PBEsol predicts that a Sb(Se) center (next to 3 Cu and 1 Ge) in orthorhombic Cu2GeSe3 (1-in-15 replacement) (remark: doubtful: it relaxed to a cell whose proportions differ from the given one's by over 8%) has a density of electronic states g(E) within roughly 0.4 eV on either side of the Fermi level of 0.258 states/eV per atom.
SG4 predicts that As substituting for O in CdO (Fm-3m) (1 in 16) has a density of electronic states g(E) within roughly 0.4 eV on either side of the Fermi level of 0.238 states/eV per atom.
GAM gives a Lu(Ba) center in NiAs-type BaO (P63/mmc, No. 194) (6.25% Lu doping) a theoretical largest energy gap near the Fermi level of 2.453 eV and a theoretical energy gap between occupied and unoccupied states of 0.000 eV. In experiments on undoped BaO (Fm-3m), the band gap is 4.2 eV (single crystal).
r2SCAN predicts that a Sb(Al) center in L12 AlNi3 (1-in-8 replacement) has a density of electronic states g(E) within roughly 0.4 eV on either side of the Fermi level of 0.607 states/eV per atom, a near-E_F spin polarization of -47.27 % and a largest on-site spin moment of 0.359 Bohr magnetons.
r2SCAN+rVV10 gives monoclinic CaMgO16P4Sn2 (C2/m, No. 12) an electron effective mass of 0.59 m_0.
r2SCAN gives an Al(Fe)^{0} center in tetragonal intermetallic FeCo3Al2 (P4/mmm, No. 123) (calculated in a cell of 24 atoms) a density of electronic states g(E) within roughly 0.4 eV on either side of the Fermi level of 0.310 states/eV per atom, a near-E_F spin polarization of 16.31 %, a total spin moment per cell of 16.12 Bohr magnetons and a largest on-site spin moment of 3.060 Bohr magnetons.
r2SCAN gives a V(Zr)^{0} center (3-fold site) in monoclinic zirconium zinc oxide Zr4ZnO2 (P21/m, No. 11) (calculated in a cell of 28 atoms) an average outward displacement of the defect's nearest neighbors of 0.076 Å and a maximum change in position of a host atom of 0.339 Å.
RS-DDH gives Mg substituting for Al (site 1 of 3) in Al7NAs6 (R3) (1 in 21) a theoretical largest energy gap near the Fermi level of 1.474 eV and a largest on-site spin moment of 0.065 Bohr magnetons.
PBEsol predicts that a Pd(Pt)^{0} center in rhombohedral intermetallic PtPd3Ga4 (R3, No. 146) (32-site supercell, all Δμ = 0 relative to the elemental phases) has a defect formation energy of 0.00 eV.
HSE12 gives the (11-20) face of rhombohedral intermetallic CsLiTlBi (R3m, No. 160) (9.8 Å thick layer) a theoretical E_gap of 0.99 eV.
r2SCAN predicts that an Ir(Zn)^{0} center (14-fold site) in tetragonal iridium zinc silicide Ir4Zn3Si (I4/mmm, No. 139) (calculated in a cell of 32 atoms) has an average outward displacement of the defect's nearest neighbors of 0.015 Å and a maximum change in position of a host atom of 0.101 Å.
MS-B86bl gives tetragonal zirconium rhodium platinum silicide Zr2RhPt3Si4 (P-4m2, No. 115) a density of electronic states g(E) within roughly 0.4 eV on either side of the Fermi level of 0.243 states/eV per atom.
PBEsol gives the (10-10) surface of wurtzite BP (P63mc) (11.0 Å film) a theoretical min. direct gap of 1.397 eV. Measurements on BP (F-43m) find a smallest direct gap of 4.25 eV (film, photo- and electroreflectance).
r2SCAN predicts that a Ge(Cu)^{0} center (site 2 of 3) in monoclinic copper germanide Cu5Ge (C2/m, No. 12) (calculated in a cell of 36 atoms) has a density of electronic states g(E) within roughly 0.4 eV on either side of the Fermi level of 0.280 states/eV per atom.
PBEsol gives monoclinic intermetallic Ni3AgSn2Bi (Cm, No. 8) an average volume per atom of 17.5 Å3/atom.
MS0 gives a neutral He interstitial in Cd4Al6O12S (I-43m) (46-atom cell, from the pure elements) (remark: doubtful: it includes the strain energy of another functional's geometry) a defect formation energy of 0.33 eV.
PBEsol gives the (001) face of monoclinic iron rhodium sulfide FeRhS4 (P21/c, No. 14) (11.0 Å thick layer) an E_surf of 0.80 J/m2.
HSE06 predicts that the (110) face of monoclinic intermetallic FeCo3Ni2 (C2/m, No. 12) (9.6 Å thick layer) has a theoretical E_gap of 0.00 eV.
PET-OMat-S (machine-learned potential) predicts that a V(Au)^{0} center (next to 4 Al, 6 Au, 1 Mg and 3 Sc) in rhombohedral intermetallic MgScAu4Al2 (R-3m, No. 166) (32-site supercell, all Δμ = 0 relative to the elemental phases) has a defect formation energy of 0.97 eV.
LDA gives an Au(Pt) center in tetragonal intermetallic Zr4PtCu (P4/mmm, No. 123) (1-in-4 replacement) a density of electronic states g(E) within roughly 0.4 eV on either side of the Fermi level of 0.752 states/eV per atom.
PBEsol gives chalcopyrite As2CdSi (I-42d, No. 122) a theoretical largest energy gap near the Fermi level of 0.602 eV and a theoretical energy gap between occupied and unoccupied states of 0.602 eV. Experiment gives it a band gap of 1.52 eV.
WC gives the (100) face of tetragonal intermetallic W2Al5 (P4/mbm, No. 127) (18.2 Å thick layer) a density of electronic states g(E) within roughly 0.2 eV on either side of the Fermi level of 0.495 states/eV per atom.
HSE06 predicts that a neutral Y vacancy in FrY2F7 (Cmmm) (30-atom cell, from the pure elements) has a defect formation energy of 20.66 eV.
r2SCAN+SOC gives rhombohedral intermetallic Au3In3Sn (R-3, No. 148) a density of electronic states g(E) within roughly 0.4 eV on either side of the Fermi level of 0.383 states/eV per atom.